DFT results

w-BN (P63mc) | PW91 (remark: without LO-TO splitting) | highest optical phonon frequency at Γ 1122 cm⁻¹; vs lab value: BN (hexagonal, AA' stacking, P63/mmc): highest zone-centre phonon = 1367 cm⁻¹ (infrared spectroscopy)
Mg2AgCd (Fm-3m), under 8 GPa | LDA | DOS near EF (about ±0.2 eV) 0.242 states/eV per atom | average Fermi velocity 13.35 10⁵ m/s
Ba2ZrTiTe6 (P-3m1) | PET-OMAD-S (machine-learned potential) | elastic stiffness coefficient c11 57.22 GPa | elastic stiffness coefficient c12 34.97 GPa | elastic stiffness coefficient c13 18.07 GPa | elastic stiffness coefficient c33 69.64 GPa | elastic stiffness coefficient c44 -1.61 GPa
Mo5B2Si (I4/mcm), +2.4% biaxial strain in the (001) plane, other dimensions held | r2SCAN | mean nearest-neighbor separation 2.343 angstrom | shortest B–X distance (X in the first shell) 2.132 angstrom | longest B–neighbour distance in the first coordination sphere 2.448 angstrom
CoNi3Si4 (Pm), under biaxial strain of +4.5% in the (010) plane, other dimensions fixed | PBE | DOS near EF (about ±0.2 eV) 0.334 states/eV per atom | ΔE vs. the undeformed cell 50.53 meV/atom | direction-averaged in-plane stress σip (positive for tension) 13.71 GPa
ScTaO4 (C2/c) | RPBE (remark: doubtful: it includes the strain energy of another functional's geometry) | enthalpy of formation -3.12 eV atom⁻¹
kesterite-type Cu2ZnSnS4, +1.6% uniaxial strain parallel to [001] | PBE (remark: doubtful: the gap is so narrow that the bands may be crossed or inverted) | computed direct band gap 0.096 eV
RuNiBi2 (P-3m1), -0.8% biaxial strain in the (0001) plane | vdW-DF2 | mean atomic volume 23.0 Å^3/atom
Sr2HfSnO6 (I4/m), +2% uniaxial strain parallel to [110] | WC | ΔE vs. the undeformed cell 3.896 meV/atom | uniaxial normal stress (compression negative) 4.571 GPa
SrCaZr2O6 (P4/mmm) | MACE-MPA-0 (machine-learned potential) (remark: without LO-TO splitting) | highest optical phonon frequency at Γ 798 cm⁻¹
2H-SiC (P63mc), started as wurtzite | PBE | mean atomic volume 10.6 Å^3/atom; vs lab value: volume = 10.34 Å³/atom (diffraction)
ordered W0.25Mo0.75 (P2/m) | PBE | DOS near EF (about ±0.4 eV) 0.611 states/eV per atom
HfS2 (P-3m1), on the lattice of HfSe2 | LDA | lowest zone-centre optic mode frequency (negative when imaginary) 142.2 cm⁻¹
Eu2YNi9Ga6 (P6/mmm) | PBE+U | a-axis lattice constant 9.058 angstrom | lattice parameter c 3.942 angstrom
Li2HgSiTe4 (I-42m) | SCAN | computed VBM–CBM gap 1.00 eV
Nb3MoS8 (P-6m2) | PBE+D3(BJ) | largest local spin magnetic moment μ_spin 0.002 μB